Calculated properties

compound & space group & system & functional & remark & result & observed \\
\hline
LiTlS & P3m1 & +3.38% shear strain between [0001] and [1-100] & DFT-PBEsol & - & static k value 15.4 & - \\
NbS$_2$H & #160 & - & DSH & - & calculated direct band gap 2.796 eV & - \\
BaCaZnP2 & Cmc21 & - & PET-OMat-S (machine-learned potential) & - & G$_{Hill}$ 31.06 GPa; E$_{Hill}$ 76.51 GPa; ν$_H$ 0.232; polycrystalline longitudinal sound velocity 4.717 km s⁻¹; transverse wave speed c$_T$ in a polycrystalline solid 2.787 km s⁻¹; Debye temperature Θ$_D$ from the average sound velocity 313.1 K & - \\
KAu$_2$PSe$_4$ & #23 & under an applied pressure of 3 GPa & DFT-PBEsol & - & calculated energy gap 0.00 eV & - \\
SrPt$_3$In$_2$ & #191 & fixed SrPt$_3$Al$_2$ cell & PET-MAD-S 1.6 (machine-learned potential) & - & lowest ω$_{opt}$(Γ) (< 0 if imaginary) 38.61 cm-1 & - \\
HgZn$_2$SeTe$_2$ & #44 & -0.5% uniaxial deformation along [010] & DFT-HSE06 & - & mean atomic volume 29.0 Å³/atom & - \\
CaAs$_2$S$_4$ & #166 & - & HSE06+D3(BJ) & - & formation energy from the elements -0.74 eV/atom & - \\
Ba$_2$GaAl$_7$ & #115 & - & SevenNet-0 (machine-learned potential) & - & G$_{Hill}$ 12.97 GPa; E$_{Hill}$ 35.40 GPa; second-order elastic constant C$_{11}$ 62.10 GPa; second-order elastic constant C$_{12}$ 24.83 GPa; second-order elastic constant C$_{13}$ 38.53 GPa; second-order elastic constant C$_{33}$ 70.55 GPa & - \\
In$_3$NSb$_2$ & #156 & - & DFT-r2SCAN & - & calculated energy gap 0.00 eV & - \\
SrLaNS & #160 & - & PET-MAD-S 1.6 (machine-learned potential) & - & G$_{Hill}$ 45.98 GPa; E$_{Hill}$ 114.2 GPa; second-order elastic constant C$_{11}$ 131.2 GPa; second-order elastic constant C$_{12}$ 51.10 GPa; second-order elastic constant C$_{13}$ 40.99 GPa; second-order elastic constant C$_{33}$ 134.0 GPa & - \\
NbTaSi$_2$C$_4$ & #156 & -0.8% uniaxial deformation along [11$\bar{2}$0] & optB88-vdW & - & mean density of states in a window of roughly ±0.2 eV centred on E$_F$ 0.401 states/eV per atom; E(ε) − E(0) 0.846 meV per atom; tension-positive uniaxial stress -2.584 GPa & - \\
SrBiAsO$_6$ & #149 & - & DFT-PBEsol & - & static k value 11.9 & - \\
Ge4Sn & R3m & - & DFT-r2SCAN & without LO-TO splitting & ω$_{max}$(Γ) 279 cm-1 & - \\
KHBr$_2$ & #166 & -3.6% uniaxial deformation along [1$\bar{1}$00] & DFT-HSE06 & - & calculated direct band gap 5.596 eV; E(ε) − E(0) 0.771 meV per atom; tension-positive uniaxial stress -0.141 GPa & - \\
ScTiW & #74 & - & DFT-r2SCAN & - & crystal density 8.081 g cm⁻³; mean NN distance 2.823 Å; unit cell dimension a 5.255 Å; lattice constant b 5.633 Å; unit-cell parameter c 7.682 Å; mean distance between the scandium site and the 16 closest atoms 3.226 Å & - \\
Nb$_2$CSb MAX phase & - & - & DFT-HSE06 & without LO-TO splitting & ω$_{max}$(Γ) 617 cm-1 & - \\
Ga2Al5P4Sb3 & R3m & +4.5% biaxial strain in the (11-20) plane, other dimensions held & PBE0+SOC & - & E(ε) − E(0) 49.02 meV per atom; mean biaxial stress (tension positive) 6.649 GPa & - \\
Sc$_2$GeTe$_4$ & #166 & - & SCAN & - & calculated energy gap 0.00 eV & - \\
NaAuF$_2$ & #194 & fixed NaAgF$_2$ cell & DFT-PBEsol & - & R at 589 nm 15.63 %; real refractive index (589 nm) 2.231; extinction coefficient at 589 nm 0.371; real refractive index (193 nm) 1.642; extinction coefficient at 193 nm 0.789 & - \\
Li$_2$NaAuO & #123 & - & WC & doubtful: it includes the strain energy of another functional's geometry & formation energy from the elements -1.00 eV/atom & - \\
Y$_2$CuGe & #38 & - & DFT-r2SCAN & - & crystal density 5.773 g cm⁻³; mean NN distance 2.792 Å; unit cell dimension a 4.131 Å; lattice constant b 4.072 Å; unit-cell parameter c 10.74 Å; mean distance between the copper site and the 9 closest atoms 2.926 Å & - \\
Ca$_2$NiPtGa & #8 & - & DFT-r2SCAN & - & crystal density 6.657 g cm⁻³; mean NN distance 2.678 Å; mean Ni–neighbor distance (10 nearest neighbors) 2.852 Å; mean Pt–neighbor distance (10 nearest neighbors) 2.872 Å & - \\
In$_2$Al$_3$As$_5$ & #160 & - & DFT-PBEsol & - & mean atomic volume 24.9 Å³/atom & - \\
SiP & #164 & biaxially strained by +1% in the (0001) plane & rev-vdW-DF2 & - & mean atomic volume 20.6 Å³/atom & unstrained SiP (Cmc21): volume 20.64 Å³/atom (293 K, diffraction) \\